Simulation summary

LDA run on M'-YTaO4 (P2/c) finished: calculated smallest direct gap = 4.281 eV [expt.: YTaO4 (C2/c): optical gap = 5.0 eV (single crystal, absorption edge from Tauc plots of polarized transmittance)]
HSE06@PBE run on LiAsF6 (R-3), on the lattice of LiPF6 finished: calculated smallest direct gap = 8.014 eV
HSE06@PBE run on orthorhombic C2 Ge1 Li3 (Imm2, orthorhombic) finished: calculated smallest direct gap = 1.866 eV
GW (G₀W₀@PBE) run on wurtzite BN, P = 8 GPa finished: calculated smallest direct gap = 10.29 eV [expt.: BN (hexagonal layered, P63/mmc): smallest direct gap = 6.36 eV (film, 300 K, photocurrent excitation spectroscopy)]
r2SCAN run on TaNb2AsO10 (Pm), -3% uniaxial strain along [010], other dimensions held finished: calculated smallest direct gap = 1.390 eV
HSE06@PBE run on orthorhombic tungsten molybdenum sulfide (WMo3S8) (Pmm2, orthorhombic), P = 4.5 GPa finished: calculated smallest direct gap = 1.776 eV
PBE+D3 run on SiGe2N4 (P21/m), +2.25% shear strain between [001] and [010] finished: calculated smallest direct gap = 2.881 eV
HSE06@PBE run on In3Ga2AlN6 (Cm), at 4 GPa finished: calculated smallest direct gap = 1.669 eV
HSE06@PBE run on wurtzite ZnS (P63mc), -3.6% biaxial strain in the (11-20) plane, other dimensions held finished: calculated smallest direct gap = 3.570 eV [expt.: unstrained ZnS (2H, P63mc): band gap = 3.91 eV (2 K, gap at Gamma)]
r²SCAN+SOC run on SnO2 (P-3m1) finished: calculated smallest direct gap = 2.489 eV [expt.: SnO2 (P42/mnm): band gap = 3.6 eV (bulk)]
HSE06@PBE run on beta-Si3N4, +1.6% (11-20) biaxial strain, out-of-plane dimension fixed finished: calculated smallest direct gap = 5.819 eV [expt.: unstrained Si3N4 (c (cubic), Fd-3m): band gap = 4.8 eV]
r2SCAN run on cubic double perovskite Rb2AgSbBr6, using the K2AgSbBr6 cell parameters finished: calculated smallest direct gap = 2.198 eV